At the vdW-DF-C09 level, MgCdZnO3 (P21) (-1.5% biaxial strain in the (001) plane) shows an electron effective mass m* of 0.20 m_0.

According to PBEsol, Ga₂NP (Ima2, no. 46) (C2 site ordering) has a mean atomic volume of 15.5 Å³ per atom.

According to MACE-MPA-0 (machine-learned potential), AlGaInP₃ (Cm, no. 8) has a mean atomic volume of 22.7 Å³ per atom.

According to LDA, ClIIn₂ (Amm2, no. 38) has a ΔE_f of -0.81 eV atom⁻¹.

According to LDA, As₂SSbTe₂ (P3̄m1, no. 164) has a lowest q = 0 optical phonon frequency ν_opt (minus sign if imaginary) of 45.10 cm-1.

At the LDA level, Mo₄SSe₇ (Cm, no. 8) (ε_[010] = +0.8%, uniaxial) shows a calculated energy band gap of 0.67 eV.

According to PBE, Sc2Fe4Nb2Si7 (I4/mmm) has a maximum spin magnetic moment on a single atom of 0.930 μ_B.

According to PBE, Al₂CuNi (Cm, no. 8) has a density of states within about 0.2 eV of the Fermi energy of 0.236 states/eV per atom, an avg. Fermi velocity v_F of 8.147 10⁵ m/s, a ħω_p (directional average) of 6.056 eV and an orientation-averaged ρλ product of 12.32 10⁻¹⁶ Ω m².

At the PBEsol level, Hf₂NaO₆Sc (I4̄2m, no. 121) shows a calculated lowest direct band-gap energy E_dir of 3.258 eV.

At the r2SCAN level, HfMnSi (Cmcm, no. 63) (remark: doubtful) shows a mean atomic volume of 15.3 Å³ per atom.

According to r2SCAN+rVV10, Br₆RuSb (P3̄1m, no. 162) (at the lattice parameters of RuIrBr₆) has a calculated energy band gap of 0.00 eV.

At the PBEsol level, AsRuTi (P6̄2m, no. 189) (pressure: 2 GPa) shows a mean atomic volume of 14.6 Å³ per atom.

According to r2SCAN, TiSiO₄ (titanium orthosilicate) (Pmma, no. 51) has a theoretical density of 1.900 g/cm3, an average nearest-neighbor distance ⟨d_NN⟩ of 1.675 Å, a cell length a of 5.441 Å, a unit-cell edge length b of 5.638 Å, a lattice parameter c of 7.972 Å and a Ti-site bond length averaged over the 4 nearest neighbours of 1.798 Å.

At the PBE+U level, Li₅Mn₂Ni₅O₁₂ (C2, no. 5) shows a mean atomic volume of 8.9 Å³ per atom.

At the EAM (force field) level, Fe₂Ni₄PdPt (Pmmm, no. 47) shows a lowest q = 0 optical phonon frequency ν_opt (minus sign if imaginary) of 98.88 cm-1.

According to GFN1-xTB (tight binding), willemite-II trisilicon tetranitride (pressure: 8 GPa) has a mean atomic volume of 10.1 Å³ per atom. As measured, Si3N4 (P63/m) at ambient pressure has a volume of 10.40 Å³/atom (295 K, diffraction).

At the MACE-MPA-0 (machine-learned potential) level, delafossite AgLuO₂ shows a mean atomic volume of 15.9 Å³ per atom.

According to r2SCAN, RbNiCl₃ (rubidium nickel trichloride) (P6₃/mmc, no. 194) (ε_biax = -1.5% in the (0001) plane) (remark: without LO-TO splitting) has a highest optical phonon frequency at Γ of 294 cm-1.

According to revPBE, Co2SbAsS2 (P21) has a calculated lowest direct band-gap energy E_dir of 0.707 eV.

At the PBE level, LaBiS3 (P3m1) shows an elastic stiffness constant C33 of 60.97 GPa and an elastic stiffness constant C44 of 25.15 GPa.

At the PET-OMAD-S (machine-learned potential) level, luzonite-type Ga₃InN₄ shows a mean atomic volume of 12.3 Å³ per atom.

At the rSCAN level, CaH2O2 (P-3m1) (+1.5% biaxial strain in the (0001) plane) shows a hole effective mass m_h* harmonically averaged over directions of 1.331 m_0.

According to revPBE, AlTiZr₂ (R3̄m, no. 166) has a density of states within about 0.4 eV of the Fermi energy of 0.973 states/eV per atom and a maximum spin magnetic moment on a single atom of 0.971 μ_B.

At the Tersoff (force field) level, SiGe (Ama2) (-1% uniaxial strain along [010]) shows an E(ε) − E(0) of 0.697 meV per atom and a uniaxial tensile stress (negative in compression) of -1.048 GPa.

According to PBE+D3, Li₂MgO₆Si₂ (R3̄, no. 148) has a calculated lowest direct band-gap energy E_dir of 3.893 eV.

At the PBE level, CuO₄Zn₃ (Pm, no. 6) shows a ΔE_f of -1.14 eV atom⁻¹.

According to GW (G0W0 from PBE), Al₃AsP₂ (P3m1, no. 156) has a calculated energy band gap of 1.96 eV.

According to PBEsol, MgGeO₃ (magnesium metagermanate) (R32, no. 155) (ε_biax = -1.2% in the (0001) plane) has an ε_⊥ (normal to the (0001) plane) of 0.703 %.

At the WC level, CaO₆SnZr₂ (Pmm2, no. 25) (remark: doubtful: it relaxed to a cell whose proportions differ from the given one's by over 8%) shows a ΔE_f of -3.06 eV atom⁻¹.

According to PET-OMat-S (machine-learned potential), B2 AgZn (ε_biax = -0.75% in the (001) plane) has an E(ε) − E(0) of 0.084 meV per atom and a direction-averaged in-plane stress σ_ip (positive for tension) of -0.090 GPa.

According to MACE-MPA-0 (machine-learned potential), PbS₄Zn₃ (R3m, no. 160) has an elastic stiffness constant C11 of 70.78 GPa, an elastic stiffness constant C12 of 52.65 GPa, an elastic stiffness constant C13 of 26.48 GPa, an elastic stiffness constant C33 of 102.9 GPa and an elastic stiffness constant C44 of -56.58 GPa.

At the LDA level, Ge₂LaPd₂ (I4/mmm, no. 139) shows a density of states within about 0.2 eV of the Fermi energy of 0.553 states/eV per atom.